{"formula": "Mn₂Cr₁₃S₂₀", "sg": "P1̄, triclinic", "xc": "r2SCAN", "electrons per atom (filled shells, Mn 3d)": 5.3, "band centre from the Fermi level (filled shells, Mn 3d) [eV]": -3.80, "electrons per atom (filled shells, Cr 3d)": 4.7, "band centre from the Fermi level (filled shells, Cr 3d) [eV]": -3.12, "electrons per atom (filled shells, S 3p)": 4.7, "band centre from the Fermi level (filled shells, S 3p) [eV]": -4.30}
{"formula": "C₆H₆ClN₅", "sg": "P2₁, monoclinic", "xc": "r2SCAN+rVV10", "electrons per atom (filled shells, C 2p)": 2.7, "band centre from the valence band top (filled shells, C 2p) [eV]": -5.00, "electrons per atom (filled shells, H 1s)": 0.6, "band centre from the valence band top (filled shells, H 1s) [eV]": -6.18, "electrons per atom (filled shells, N 2p)": 3.3, "band centre from the valence band top (filled shells, N 2p) [eV]": -4.62}
{"formula": "ThGa2", "sg": "I41/amd", "xc": "r2SCAN", "formation energy [eV per atom]": -0.74, "observed": "formation enthalpy -165.3 kJ/mol (298.15 K, high-temperature gallium solution calorimetry)"}
{"formula": "Y₃Pt₂Sn₄", "sg": "C2/m, monoclinic", "case": "119Sn Mössbauer resonance", "xc": "r2SCAN", "mean isomer shift against CaSnO3 or SnO2 [mm/s]": 1.79}
{"formula": "sodium thioarsenite", "sg": "P2₁3, cubic", "xc": "r2SCAN", "distance to the next valence band [eV]": 0.00}
{"formula": "CrNi₅Pd₂", "sg": "I4/mmm, tetragonal", "xc": "r2SCAN", "mean spins with what they induce (Cr) [μB]": 5.4}
{"formula": "Ba₂MgZn₄Si₃", "sg": "P4̄m2, tetragonal", "xc": "r2SCAN", "electrons per atom (filled shells, Ba 5p)": 6.0, "band centre from the Fermi level (filled shells, Ba 5p) [eV]": -13.37, "electrons per atom (filled shells, Zn 3d)": 10, "band centre from the Fermi level (filled shells, Zn 3d) [eV]": -7.51, "electrons per atom (filled shells, Si 3p)": 4.0, "band centre from the Fermi level (filled shells, Si 3p) [eV]": -2.49}
{"formula": "K2CeHo2S6", "sg": "C2/m", "xc": "r2SCAN+rVV10", "mean Bader charge (K) [e]": 0.82, "mean Bader charge (Ce) [e]": 1.97, "mean Bader charge (Ho) [e]": 1.96, "mean Bader charge (S) [e]": -1.26}
{"formula": "RbPuV2O8", "sg": "C2/m", "xc": "r2SCAN+U", "electrons per atom (filled shells, Rb 4p)": 6.0, "band centre from the valence band top (filled shells, Rb 4p) [eV]": -8.32, "electrons per atom (filled shells, Pu 6d)": 1.5, "band centre from the valence band top (filled shells, Pu 6d) [eV]": -3.33, "electrons per atom (filled shells, Pu 5f)": 4.6, "band centre from the valence band top (filled shells, Pu 5f) [eV]": -1.92}
{"formula": "Y2RhSn", "sg": "P21/m", "xc": "r2SCAN", "electrons per atom (filled shells, Sn 5p)": 3.1, "band centre from the Fermi level (filled shells, Sn 5p) [eV]": -2.31}
{"formula": "ErNi₂B₂C", "sg": "I4/mmm, tetragonal", "xc": "r2SCAN", "permittivity at 633 nm (ε1)": 1.4, "permittivity at 633 nm (ε2)": 18}
{"formula": "Rb₂SnTe₂S", "sg": "P1̄, triclinic", "xc": "r2SCAN+rVV10", "mean Bader charge (Rb) [e]": 0.81, "mean Bader charge (Sn) [e]": 1.12, "mean Bader charge (Te) [e]": -0.86, "mean Bader charge (S) [e]": -1.01}